Measurements on unstrained YLiO2 (P21/c) find a volume of 12.87 Å³/atom (diffraction). monoclinic YLiO2 (P21/c) (under uniaxial strain of -2.4% in the [010] direction) was studied in GGA-PBEsol, where its volume equals 12.7 Å3/atom.

Within GGA-PBEsol, CdPbSSe (R3m) (+1.6% biaxial strain in the (0001) plane) is found to have a volume of 24.1 Å3/atom.

Within GGA-PBEsol, cubic GaAg2Tb (Fm-3m) is found to have a net magnetization of 1.48 μ_B/atom.

tetragonal NiRuGeSi (P4mm) was studied in SevenNet-0 (machine-learned potential), where its formation energy from the elements equals -0.31 eV atom⁻¹.

Within PET-OMAD-S (machine-learned potential), trigonal Ga2AlLi2As (P3m1) (remark: without LO-TO splitting) is found to have a highest optical phonon frequency at Γ of 342 1/cm.

Experiment gives unstrained RuSi0.5Ge0.5 (alloy, P213) a band gap of 0.2 eV (electrical transport). Within GW (G0W0@PBEsol), monoclinic Ru2GeSi (P21) (under uniaxial strain of +1.5% in the [100] direction) (remark: doubtful: the step to a band edge, which was taken from another method's bands, may not hold here) is found to have a computed band gap of 0.18 eV.

trigonal PdNi (P-3m1) was studied in GGA-PBEsol, where its DOS within ~0.2 eV of E_F equals 1.962 states/eV per atom, its average Fermi velocity equals 2.054 10⁵ m/s, its spin polarization near E_F equals -74.11 %, its Hill shear modulus equals 59.28 GPa, its E_Hill equals 162.3 GPa and its elastic stiffness c11 equals 299.3 GPa.

tetragonal Sc4YN5 (I4/mmm) was studied in PET-OMat-S (machine-learned potential) (remark: without LO-TO splitting), where its highest optical phonon frequency at Γ equals 622 1/cm.

rhombohedral ZnMgAsBr (R3m) was studied in LDA, where its formation energy from the elements equals -0.54 eV atom⁻¹.

Within GGA-PBEsol, orthorhombic NbTa3O10 (Amm2) (ε_biax = -3.6% in the (001) plane) is found to have a maximum first-shell O–neighbour separation r_max of 1.967 angstrom and an ε_⊥ (normal to the (001) plane) of 2.589 %.

In the lab, NiZr (Cmcm) at ambient pressure shows a volume of 16.65 Å³/atom (diffraction). Within EAM (force field), B33 NiZr (Cmcm) (at 15 gigapascals) (remark: doubtful: it relaxed to a cell whose proportions differ from the given one's by over 8%) is found to have a volume of 14.4 Å3/atom.

Si2GeO6 (C2) (+0.8% biaxial strain in the (010) plane) was studied in GGA-PBE, where its energy relative to the unstrained structure equals 0.569 meV per atom and its average in-plane stress (tensile positive) equals 0.823 GPa.